compound	symmetry	system	experiment	method	remark	calculated Eg (direct) [eV]
cubic PbZrO3	Pm-3m	-	-	r2SCANh	-	3.511
MoWS2Se2	P-6m2	-	MoWS2Se2 (alloy, P63/mmc): optical gap 1.74 eV (nanostructure, UV-Vis absorbance)	r2SCAN+rVV10	-	0.794
C3Si3N8	Pm	-	-	PBEsol	-	2.355
SnGeSeTe	Pmn21	+2% uniaxial strain along [001]	-	HSE06@PBE	-	1.016
AlB5N6	R3, no. 146	at 4 GPa	-	PBEsol	-	5.405
K2ClBr	R-3m, no. 166	on the lattice of Tl2ClBr	-	HSE06@PBE	-	5.727
alpha-Li2O	-	+2% biaxial strain in the (111) plane, other dimensions held	-	GW (G₀W₀@PBE)	-	7.546
LuHf2TaO8	I-4, no. 82	-	-	revPBE	-	4.041
Zn3SSeTe	Imm2, no. 44	-	-	r²SCAN	-	1.614
CdI2-type HfSe2	-	-	smallest direct gap 2.02 eV (1T, reflectivity)	GW (G₀W₀@PBE)	-	2.237
Ga3AlP4	P3m1, no. 156	-	-	HSE06@PBE	-	2.306
In4AlP4Sb	Cm, no. 8	-	-	PBE0	-	1.410
LaLuAl2O6	R32, no. 155	+1.2% biaxial strain in the (0001) plane	-	HSE06@PBE	doubtful: the result may have an error that comes from the set-up or the analysis	7.112
GaAlN2	R3m, no. 160	+6.75% shear strain between [11-20] and [1-100]	-	PBE0@PBE	-	4.371
Pb4S2SeTe	Pmm2, no. 25	-	-	r²SCAN	-	0.615
B2AlP2As	P3m1	+2.4% uniaxial strain along [0001]	-	PBE0	-	3.100